Calculated properties

When Ti3CAs [Cmcm] is calculated with r²SCAN, the magnetic moment is 0.00 μ_B/atom.

When Ba2AgO3 [Immm] is calculated with r²SCANh, the maximum local moment m_max is 0.22 μB and the magnetisation μ0M is 0.00 T.

When intermetallic MnCuAl2 [P4/mmm] is calculated with r²SCAN+DMFT at 600 K with a fixed double counting, the relative DMFT spectral weight of the magnetic ions at the poorer gap edge (taken as 0 for no gap or a gap set by a wide band) is 0.00 % and the average long-lived magnetic moment of the Mn atoms from DMFT is 2.26 μB.

When geikielite (MgTiO3) [R-3] is calculated with an optimally tuned hybrid, the calculated electronic band gap is 5.99 eV. In experiments on it, the band gap is 3.7 eV (298 K).

We ran diffusion Monte Carlo on cohesion (with LDA's fixed nodes, against r²SCAN) on magnesium phosphide (Mg3P2) [P-3m1] and found that its change in cohesive energy on going from DFT to diffusion QMC is -0.11 eV/atom.

We ran HSE on AsSe2 [C2] and found that its calculated Eg^dir is 2.18 eV.

When K2B12H12 [Fm-3] is calculated with r²SCAN, the K0 is 13 GPa.

We ran r²SCAN+U on lithium manganese oxide (Li9Mn10O20) [P1] and found that its magnetic moment is 0.00 μ_B/atom.

We ran r²SCAN on the (111) surface of Au [Fm-3m] and found that its work function is 5.21 eV. Measurements on it find a work function of 5.5 eV ((111) face, two-photon photoemission).

When rubidium indium telluride (RbInTe2) [I4/mcm] is calculated with r²SCAN, the magnetic moment is 0.00 μ_B/atom.

When BaGaGe [P63/mmc] is calculated with r²SCAN, the K0 is 46 GPa.

We ran r²SCAN on sulvanite-type Cu3NbS4 and found that its magnetic moment is 0.00 μ_B/atom.

When intermetallic Ca3Pd6Bi5 [Immm] is calculated with r²SCAN, the E_f is -0.60 eV/atom.

When Ba4Ga2O7 [P21/c] is calculated with r²SCAN+rVV10, the calculated electronic band gap is 4.18 eV.

We ran r²SCAN on manganese aluminum boride (MnAlB4) [P6/mmm] (transition: Néel) and found that its energy of the disordered local moment (DLM) state above the ordered state is 174 meV per spin, its proportion of spin magnitude preserved under magnetic disorder is 101 % and its pressure of the spin-disordered paramagnetic state relative to the magnetically ordered state is 1.2 GPa.

When delafossite CuInO2 [R-3m] is calculated with r²SCAN, the modulus of elasticity in shear is 40 GPa and the Young's modulus is 109 GPa.

We ran HSE on aluminum germanide (Al6Ge5) [R-3c] and found that its calculated electronic band gap is 0.83 eV.

We ran r²SCAN+rVV10 on sodium aluminum telluride (NaAlTe2) [I4/mcm] and found that its E_f is -0.81 eV/atom.

We ran a photovoltaic cell's simulation (drift-diffusion, with HSE06's gap and AMSET on r²SCAN's bands) on orthorhombic perovskite ErAlO3 and found that its ηPV (450 nm laser illumination) is 0.00 %.

We ran r²SCAN+rVV10 on rock-salt PbTe [Fm-3m] and found that its modulus of elasticity in shear is 28 GPa and its Young's modulus is 69 GPa. Experiment gives PbTe (Fm-3m) a shear modulus of 22 GPa (cubic, 293 K, polycrystal average from single-crystal data) and a Young's modulus of 56 GPa (cubic, 293 K, polycrystal average from single-crystal data).

We ran r²SCAN on Nb2Co [I4/mcm] and found that its E_f is -0.09 eV/atom.

We ran r²SCAN on the CdGaSbS(01-18) surface [R3m] and found that its surface energy γ is 0.48 J/m².

We ran HSE on strontium zirconium oxide (Sr3Zr2O7) [Cmcm] and found that its calculated Eg^dir is 5.16 eV.

When hafnium tungsten oxide (HfWO4) [C2/m] is calculated with r²SCAN, the crystallographic density Dx is 10.30 g/cm³, the signed distance to the hull of all other phases (positive above) is 140 meV/atom and the cohesive energy (E_coh) is 7.11 eV/atom.

When MgPd8 [I4/mmm] is calculated with r²SCAN, the modulus of elasticity in shear is 53 GPa and the Young's modulus is 143 GPa.

We ran r²SCAN on vanadium aluminum nitride (V2AlN) [P6_3/mmc] and found that its K0 is 171 GPa.

When A15 Mo3Si [Pm-3n] is calculated with r²SCAN+DMFT at 600 K with a fixed double counting, the relative DMFT spectral weight of the magnetic ions at the poorer gap edge (taken as 0 for no gap or a gap set by a wide band) is 0.00 %.

We ran DD-r²SCANH on MgAl2SiN4 [Pmn2_1] and found that its lowest direct band-to-band transition energy minus band gap in DD-r2SCANH is 0.14 eV.

We ran r²SCAN on inverse perovskite Sc3InN and found that its K0 is 113 GPa.

We ran r²SCAN on scandium nickel phosphide (ScNi5P2) [Immm] (remark: the magnetic order is undecided) and found that its magnetic moment is 0.12 μ_B/atom.

When yttrium silicide (Y3Si) [Pnma] is calculated with r²SCAN, the E_f is -0.50 eV/atom.

We ran r²SCAN on the Si2BP(114) surface [I2_12_12_1] and found that its surface energy γ is 1.59 J/m².